Simulation summary

LDA gives SnSe [Fm-3m] (on the lattice of GeSe) a Hill-averaged shear modulus GH of 34.10 GPa, a Hill-averaged Young's modulus of 93.99 GPa, a C11 of 326.9 GPa, a C12 of 29.11 GPa, a C44 of 3.86 GPa and a Poisson's ratio (Voigt–Reuss–Hill average) of 0.378. When unstrained SnSe (Pnma) is measured, the Young's modulus is 26.4 GPa (ultrasonic pulse echo) and the Poisson's ratio is 0.37 (ultrasonic pulse echo). When unstrained SnSe (α, Pnma) is measured, the shear modulus is 16 GPa.
MACE-MPA-0 (machine-learned potential) predicts that strontium copper tellurate [Fm-3m, cubic] has a Hill-averaged shear modulus GH of 45.30 GPa, a Hill-averaged Young's modulus of 120.3 GPa, a Poisson's ratio (Voigt–Reuss–Hill average) of 0.327, a longitudinal acoustic velocity (polycrystalline average) of 5.468 km s⁻¹, a vt (polycrystal) of 2.771 km s⁻¹ and a θD^el of 393.1 K. In the lab, Sr2CuTeO6 (I4/m) shows a Debye temperature of 381 K (polycrystal, calorimetric, T^3 term of the heat capacity below 10 K).
PBE+D3(BJ) predicts that SiSSe [P3m1, trigonal] has a Hill-averaged shear modulus GH of 31.72 GPa, a Hill-averaged Young's modulus of 76.98 GPa, a C12 of 41.20 GPa, a C13 of 9.08 GPa and a C33 of 37.84 GPa.
PBE+D3(BJ) predicts that BiAsTe2 [P3m1, trigonal] (remark: doubtful) has a Hill-averaged shear modulus GH of 30.12 GPa, a Hill-averaged Young's modulus of 74.51 GPa, a C11 of 91.42 GPa, a C12 of 22.36 GPa, a C13 of 33.73 GPa and a C33 of 64.66 GPa.
PET-OMat-S (machine-learned potential) predicts that NaVO2 [C2/m, monoclinic] (remark: doubtful: the cell is unstable against strain in DFT) has a Hill-averaged shear modulus GH of 51.32 GPa, a Hill-averaged Young's modulus of 133.4 GPa, a Poisson's ratio (Voigt–Reuss–Hill average) of 0.300, a longitudinal acoustic velocity (polycrystalline average) of 6.720 km s⁻¹, a vt (polycrystal) of 3.594 km s⁻¹ and a θD^el of 536.3 K.
CHGNet 0.3.0 (machine-learned potential) gives SrCdO2 [P4/mmm, tetragonal] (fixed SrFeO2 cell) a Hill-averaged shear modulus GH of 52.01 GPa, a Hill-averaged Young's modulus of 139.6 GPa, a C11 of 408.2 GPa, a C12 of 198.7 GPa, a C13 of 58.20 GPa and a C33 of 137.2 GPa.
SevenNet-0 (machine-learned potential) gives Pb2ZrRuO6 [C2/m, monoclinic] a Hill-averaged shear modulus GH of 56.65 GPa, a Hill-averaged Young's modulus of 152.2 GPa, a Poisson's ratio (Voigt–Reuss–Hill average) of 0.343, a longitudinal acoustic velocity (polycrystalline average) of 5.252 km s⁻¹, a vt (polycrystal) of 2.567 km s⁻¹ and a θD^el of 359.9 K.
PBE+D3(BJ) gives SnPtS2Se2 [Pm, monoclinic] a Hill-averaged shear modulus GH of 28.31 GPa, a Hill-averaged Young's modulus of 70.22 GPa and a Poisson's ratio (Voigt–Reuss–Hill average) of 0.240.
PBEsol gives Mg3ZnF8 [Pmmm, orthorhombic] a Hill-averaged shear modulus GH of 46.13 GPa and a Hill-averaged Young's modulus of 120.6 GPa.
LDA gives Cd2ZnF6 [P-3m1, trigonal] a Hill-averaged shear modulus GH of 29.00 GPa, a Hill-averaged Young's modulus of 81.16 GPa, a C11 of 164.8 GPa, a C12 of 115.3 GPa and a C13 of 119.5 GPa.
SevenNet-l3i5 (machine-learned potential) predicts that HfNbCr2Al2C2 [P3m1, trigonal] has a Hill-averaged shear modulus GH of 69.57 GPa, a Hill-averaged Young's modulus of 183.2 GPa, a C11 of 266.0 GPa, a C12 of 145.4 GPa, a C13 of 107.6 GPa and a C33 of 251.8 GPa.
PET-MAD-S 1.6 (machine-learned potential) predicts that gallium monoarsenide [P6_3/mmc, hexagonal] has a Hill-averaged shear modulus GH of 14.05 GPa, a Hill-averaged Young's modulus of 39.94 GPa, an energy difference ΔE with respect to the zincblende phase of 450.1 meV atom⁻¹, a Poisson's ratio (Voigt–Reuss–Hill average) of 0.421, a longitudinal acoustic velocity (polycrystalline average) of 4.052 km s⁻¹ and a vt (polycrystal) of 1.498 km s⁻¹. As measured, GaAs (F-43m) has a Young's modulus of 117 GPa, a Poisson's ratio of 0.244 (isotropic average of measured elastic constants), a longitudinal speed of sound of 5.12 km/s and a transverse speed of sound of 3.35 km/s (single crystal, 300 K, piezoelectrically active shear mode). As measured, GaAs (zincblende, F-43m) has a shear modulus of 48.8 GPa (isotropic polycrystal average).